Simulation summary

ZrPtS4 (P2/m) by PBE+D3(BJ) -> lattice parameter along the a axis 5.626 Å, length of lattice vector b 3.611 Å, unit-cell edge length c 5.832 Å, mass density 5.817 g/cc, mean nearest-neighbour distance 2.451 Å, lattice angle β of the conventional cell 92.91 deg
Sr3BiCoO6 (R-3c, #167) by PBE+U -> lattice parameter along the a axis 9.744 Å, unit-cell edge length c 11.65 Å
Al2B4N5As (P3m1, #156), P = 3 GPa by PBE+D3(BJ) -> lattice parameter along the a axis 2.581 Å, unit-cell edge length c 20.84 Å, mass density 3.344 g/cc, mean nearest-neighbour distance 1.677 Å, shortest bond length from Al to its first coordination sphere 1.825 Å, maximum first-shell bond length around aluminum 2.266 Å
Nb2VN3 (C2/m, #12) by DFT (PBEsol) -> lattice parameter along the a axis 10.03 Å, length of lattice vector b 3.002 Å, unit-cell edge length c 8.703 Å, mass density 7.828 g/cc, mean nearest-neighbour distance 2.105 Å, lattice angle β of the conventional cell 115.5 deg
SrZrNi4P4 (C2/m, #12), P = 6 GPa by DFT (PBEsol) -> lattice parameter along the a axis 9.979 Å, length of lattice vector b 3.763 Å, unit-cell edge length c 7.578 Å, mass density 6.772 g/cc, mean nearest-neighbour distance 2.325 Å, shortest bond length from Ni to its first coordination sphere 2.174 Å
Si2SnGe (P31m, #157) by DFT (PBEsol) -> lattice parameter along the a axis 7.030 Å, unit-cell edge length c 6.699 Å, mass density 4.301 g/cc, mean nearest-neighbour distance 2.429 Å, shortest bond length from Ge to its first coordination sphere 2.377 Å, maximum first-shell bond length around germanium 2.649 Å
HfTiNb2N4 (P2/m) by DFT (PBEsol) -> lattice parameter along the a axis 5.327 Å, length of lattice vector b 3.086 Å, unit-cell edge length c 5.380 Å, mass density 9.317 g/cc, mean nearest-neighbour distance 2.161 Å, lattice angle β of the conventional cell 109.3 deg
ZrS (P4/nmm, #129) by r2SCAN meta-GGA -> lattice parameter along the a axis 3.600 Å, unit-cell edge length c 5.556 Å, mass density 5.685 g/cc, mean nearest-neighbour distance 2.618 Å, shortest bond length from Zr to its first coordination sphere 2.618 Å, maximum first-shell bond length around zirconium 2.876 Å; vs measured: a = 3.55, c = 6.31 Å (diffraction)